At the r²SCAN level, HfTa2AlC3 (space group R3m) shows a volumetric mass density of 11.50 g/cm^3, an average nearest-neighbour interatomic distance of 2.178 Å, a lattice parameter along the a axis of 3.146 Å, a unit-cell parameter c of 30.49 Å and a mean distance between the aluminum site and the 3 closest atoms of 2.053 Å.
When C4H7BrINS2 (Cc) is measured, the volume is 14.56 Å³/atom (293 K, diffraction). According to r²SCAN, monoclinic C4H7BrINS2 (space group Cc) has a cell volume per atom of 14.8 Å^3/atom.
Experimentally, CuFeO2 (R-3m) has a band gap of 1.15 eV (optical). According to PBEsol+SOC, hexagonal CuFeO2 (cuprous ferrite) (space group P63/mmc) (up-down-up-down spin configuration) has a computed energy band gap of 0.00 eV.
At the SevenNet-l3i5 (machine-learned potential) level, monoclinic Mo8Nb2Ta (space group C2/m) (remark: without LO-TO splitting) shows a top zone-centre optical mode of 223 cm^-1.
According to PET-OMat-S (machine-learned potential), rhombohedral HgCo2RhSc4 (space group R-3m) has a lowest zone-center optical phonon frequency (negative if imaginary) of 68.31 cm^-1.
According to r²SCAN, trigonal Sn2AgNi2 (space group P3m1) has a density of states within about 0.2 eV of the Fermi energy of 0.337 states/eV per atom.
According to HSE06, trigonal Pb2AuPt (space group P-3m1) (remark: doubtful: it includes the strain energy of another functional's geometry) has a formation energy per atom of -0.20 eV atom⁻¹.
At the TPSS level, FeSeO (space group P21/c) shows a computed min. direct gap of 0.931 eV.
At the r2SCAN+rVV10 level, monoclinic Ti8Si2C3N (space group Cm) shows a density of states within about 0.4 eV of the Fermi energy of 0.436 states/eV per atom.
At the PBEsol level, orthorhombic In4B3P7 (space group Imm2) (under 6 GPa) shows a cell volume per atom of 17.3 Å^3/atom.
At the PET-OMAD-S (machine-learned potential) level, MnP-type nickel germanide ([100], [001] shear strain component = +2.4%) shows a strain energy of 2.326 meV/atom and a σ_shear of 2.366 GPa.
According to SevenNet-l3i5 (machine-learned potential), monoclinic Pb5Zn2S5Se2 (space group Cm) has a formation energy per atom of -0.55 eV atom⁻¹.
According to r²SCAN, rhombohedral Sn3Pb4Te7 (space group R3m) (under biaxial strain of -2.4% in the (0001) plane) has a lattice parameter along the a axis of 4.456 Å, a unit-cell parameter c of 80.42 Å, a volumetric mass density of 7.485 g/cm^3, an average nearest-neighbour interatomic distance of 3.194 Å, a d_min(Pb–first shell) of 3.229 Å and a distance from lead to the furthest atom in its first coordination sphere of 3.247 Å.
According to PBEsol, tetragonal AlPt4CoRu2 (space group P4/mmm) (remark: not the ground state) has an elastic stiffness c13 of 196.8 GPa, an elastic stiffness c33 of 382.1 GPa, an elastic stiffness c44 of 145.1 GPa, a highest spin moment of any atom of 1.811 Bohr magnetons, a ν (Hill average) of 0.300 and a speed of sound (longitudinal, polycrystalline) of 5.190 km s⁻¹.
At the LAK level, tetragonal Pt4Se (space group P-421c) (remark: doubtful: it includes the strain energy of another functional's geometry) shows a formation energy per atom of 0.14 eV atom⁻¹.
At the rVV10 level, rhombohedral COSe (space group R3m) (remark: doubtful) shows an effective mass of electrons of 1.27 m_0.
According to HSE06, tetragonal Ru2BaSbP (space group I4mm) (at the lattice parameters of BaRu2AsP) has a density of states within about 0.2 eV of the Fermi energy of 0.272 states/eV per atom, a VRH shear modulus G of 52.43 GPa, an E_Hill of 135.4 GPa, an elastic stiffness c11 of 209.1 GPa, an elastic stiffness c12 of 113.2 GPa and an elastic stiffness c13 of 84.94 GPa.
According to MACE-MPA-0 (machine-learned potential), trigonal Nb2SrBa3O9 (space group P-3m1) (uniaxial strain ∥ [11-20]: +2.4%, transverse dimensions constant) has a strain energy of 4.747 meV/atom and a longitudinal stress in uniaxial tension (+) or compression (−) of 3.747 GPa.
At the HSE03 level, rhombohedral SnIn3Cu8 (space group R3m) shows a computed energy band gap of 0.00 eV.
At the HSE06 level, tetragonal Mg4Rb2Cs2Sb3As (space group I4mm) shows a formation energy per atom of -0.69 eV atom⁻¹.
According to PBEsol, rhombohedral Al3In2N3P2 (space group R3m) has a density of states within about 0.2 eV of the Fermi energy of 0.093 states/eV per atom.
At the r2SCAN-L level, tetragonal GaRh6Zr (space group P4/mmm) (remark: doubtful: it includes the strain energy of another functional's geometry) shows a formation energy per atom of -0.48 eV atom⁻¹.
According to SevenNet-0 (machine-learned potential), monoclinic CuPtO2 (space group P2/m) has a formation energy per atom of -0.40 eV atom⁻¹.
According to PBEsol, monoclinic Ag7V5 (space group C2/m) has a density of states within about 0.4 eV of the Fermi energy of 0.900 states/eV per atom, a spin polarization near the Fermi level of 11.76 % and a highest spin moment of any atom of 1.688 Bohr magnetons.